DFT results

Compound; Space group; Case; experiment; Method; Remark; Result
CoNiInSb; Pmma; -; -; MACE-MPA-0 (machine-learned potential); -; formation energy -0.04 eV/atom
tetragonal RbMnP; No. 129; -; ordered moment 3.87 μB (powder, for Mn, 12.5 K, neutron diffraction); DFT (LDA); doubtful: the result may owe much to the strain of another method's geometry; "density of electronic states g(E) within roughly 0.2 eV on either side of the Fermi level 0.631 states/eV per atom; maximum local spin moment 2.419 μ_B"
Sc2Ti2O7; Fd-3m; at 16 GPa; -; DFT-HSE06; -; computed E_gap 3.99 eV
tetragonal niobium(IV) fluoride; No. 139; +1% biaxial strain in the (001) plane; -; r2SCAN+D3(BJ); -; average volume per atom 13.4 Å3/atom
tetragonal NaMgSb; No. 129; -2% uniaxial strain along [110]; -; DFT-PBEsol; -; "hole conductivity effective mass (directional harmonic mean) 0.384 m_0; strain energy 1.315 meV per atom; σ_uniaxial (tensile > 0) -0.719 GPa"
rhombohedral KCu3S2; No. 166; -; -; DFT-r2SCAN; -; formation energy -0.41 eV/atom
trigonal NbReS3Se; No. 156; -; -; vdW-DF; doubtful: it includes the strain energy of another functional's geometry; formation energy -0.65 eV/atom
cubic Ta3Os; No. 223; +0.75% uniaxial strain along [110]; -; DFT-r2SCAN; -; "mass density 17.85 g/cm^3; mean NN distance 2.646 Å; smallest first-neighbour distance of tantalum 2.569 Å; longest Ta–X distance (X = first-shell neighbor) 3.163 Å; average transverse strain -0.244 %"
hexagonal LaNiSb; No. 194; -; -; DFT-PBEsol; -; average volume per atom 23.0 Å3/atom
orthorhombic Pt6FeCo5; No. 71; on the lattice of Mn6FeCo5; -; DFT-PBEsol; -; magnetization M 0.69 μB per atom
orthorhombic LaRhSi2; No. 63; +2% uniaxial strain along [010]; -; MACE-MPA-0 (machine-learned potential); -; "strain energy 3.151 meV per atom; σ_uniaxial (tensile > 0) 2.659 GPa"
Hf2TaSi2; P4/mbm; -; -; OFR2; -; average volume per atom 16.9 Å3/atom
hexagonal SrLiAs; No. 194; -; -; vdW-DF-C09; -; θD from elastic constants 351.6 K
tetragonal ZrZn2Sb; No. 119; -; -; PET-OMAD-S (machine-learned potential); -; lowest Γ-point phonon frequency excluding acoustic modes (imaginary reported as negative) 71.10 cm⁻¹
monoclinic NiAgCu2; No. 10; -; -; DFT-PBEsol; -; lowest Γ-point phonon frequency excluding acoustic modes (imaginary reported as negative) 80.80 cm⁻¹
tetragonal LiZrPdIn; No. 129; -; -; DFT-r2SCAN; -; density of electronic states g(E) within roughly 0.2 eV on either side of the Fermi level 0.309 states/eV per atom